## AsClTe in P63mc, no. 186
rVV10 results
energy of formation: -0.4 eV per atom

## AsMg2Ni3 in R-3m, no. 166
r²SCAN results
resistivity times mean free path, ρλ (along c): 6.123 10⁻¹⁶ Ω m²

## NbVIr2 in P4/mmm
SCAN results
theoretical band gap: 0.0 eV

## ClCsO3 in P21/m, no. 11
HSE06 results
mean distance from the Cs site to its 9 nearest neighbours: 3.273 Å

## Lu4CS3 in I4/mmm, on the lattice of Sc4CS3
r²SCAN results
resistivity from phonons at 300 K (in the basal plane): 13.51 μΩ cm
resistivity from phonons at 300 K (along c): 18.18 μΩ cm
electron-phonon coupling constant λ: 0.353
electrons' mean free path at 300 K: 10.07 nm

## LaRh2AsP in I4mm
r²SCAN results
energy of formation: -1.1 eV per atom

## Rh2PtCuAl4 in C222
LDA results
density of states within about 0.2 eV of the Fermi level: 0.295 states/eV per atom

## AlO6Pb2Ta in Fm-3m, no. 225, (001) plane strained biaxially by -2%
WC results
energy relative to the unstrained cell: 10.01 meV/atom
mean in-plane stress, positive in tension: -6.938 GPa

## Mg3ZnO4 in C2/m, at 3 GPa
r²SCAN results
mean lattice thermal conductivity at 300 K: 17.33 W/(m K)
mean lattice thermal conductivity at 300 K with a single isotope of each element: 18.22 W/(m K)

## Ag2Au2SnSb in P4mm
rMS-RPBEl results
density of states within about 0.4 eV of the Fermi level: 0.317 states/eV per atom

## Mg5P4Sr in P-3m1, no. 164
r2SCAN+SOC results
volume: 21 Å³ per atom

## Heusler Fe2MnSi, uniaxial strain ε = +0.75% along [001]
r2SCAN+SOC results
net moment: 0.8 μB per atom
lab value: unstrained Fe2MnSi (Fm-3m): saturation moment per atom = 0.625 μB (isothermal magnetization at 100 K)

## GaMg6Zn in I4/mmm, no. 139
GGA-PBEsol results
lowest optical phonon at the zone centre (negative if imaginary): 77.56 cm⁻¹

## AlMgNi2 in P4/mmm, no. 123, uniaxial strain ε = +2.25% along [110]
HSE12s results
theoretical band gap: 0.0 eV

## B3As2Sb in Imm2, +3% uniaxial strain along [010]
r²SCAN results
volume: 15 Å³ per atom

## K2Li2O4Pt in C2/m, no. 12, uniaxial strain ε = -0.5% along [001]
DSH results
theoretical smallest direct gap: 5.013 eV

## Cu3Au-type Ir3Zr
MACE-MPA-0 (machine-learned potential) results
lowest optical phonon at the zone centre (negative if imaginary): 99.81 cm⁻¹

## wurtzite MgTe in P63mc, +1.5% shear strain between [11-20] and [0001]
PET-OMat-S (machine-learned potential) results
mean lattice thermal conductivity at 300 K: 11.26 W/(m K)
lattice thermal conductivity across the c axis at 300 K: 10.76 W/(m K)
lattice thermal conductivity along the c axis at 300 K: 12.25 W/(m K)
mean lattice thermal conductivity at 300 K with a single isotope of each element: 11.70 W/(m K)

## HgP2Rb4 in R-3m, no. 166
r²SCAN results
remark: without LO-TO splitting
top optical phonon: 324 cm⁻¹

## AgNNi3 in Pm-3m, no. 221, (001)-plane biaxial strain: +3%, cell clamped out of plane
HSE06 results
remark: without LO-TO splitting
top optical phonon: 565 cm⁻¹

## Zn2PbO4 in Cmmm
MACE-MPA-0 (machine-learned potential) results
lowest optical phonon at the zone centre (negative if imaginary): 41.72 cm⁻¹

## AlB3N4 in P-4m2, no. 115
HSE06 results
theoretical band gap: 4.7 eV

## LaPt4Zn2 in I4/mmm, no. 139, fixed LaNi4Zn2 cell
HSE06 results
theoretical band gap: 0.0 eV

## BiIn2P in I-42d, no. 122
LDA results
remark: without LO-TO splitting
top optical phonon: 310 cm⁻¹

## AuIr2Ta in Immm, no. 71
r²SCAN results
density of states within about 0.4 eV of the Fermi level: 0.579 states/eV per atom
highest zone-centre vibration of the computed cell: 172.4 cm⁻¹

## Mn6N in P-31m, +1.6% biaxial strain in the (0001) plane, other dimensions held
SevenNet-l3i5 (machine-learned potential) results
energy relative to the unstrained cell: 4.704 meV/atom
mean in-plane stress, positive in tension: 5.287 GPa

## AgCsLi2S4Sn2 in Cm, no. 8
r²SCAN results
static permittivity: 10

## Bi2Te3-type In2Te3 in R-3m, +1.5% uniaxial strain along [11-20]
LDA results
remark: doubtful: the result may owe much to the strain of another method's geometry
density of states within about 0.2 eV of the Fermi level: 0.324 states/eV per atom

## Cs2LiNaSe4Zn2 in C222, no. 21
PET-OMat-S (machine-learned potential) results
lowest optical phonon at the zone centre (negative if imaginary): 40.27 cm⁻¹

## CoPt3 in Pm-3m, no. 221
TPSS results
volume: 14 Å³ per atom
lab value: volume = 14.06 Å³/atom (diffraction)

## Al4AsP2Sb in Amm2, no. 38, (001) plane strained biaxially by -1.5%
HSE06 results
theoretical smallest direct gap: 1.258 eV

## Y2IrSi in Amm2
LDA results
volume: 21 Å³ per atom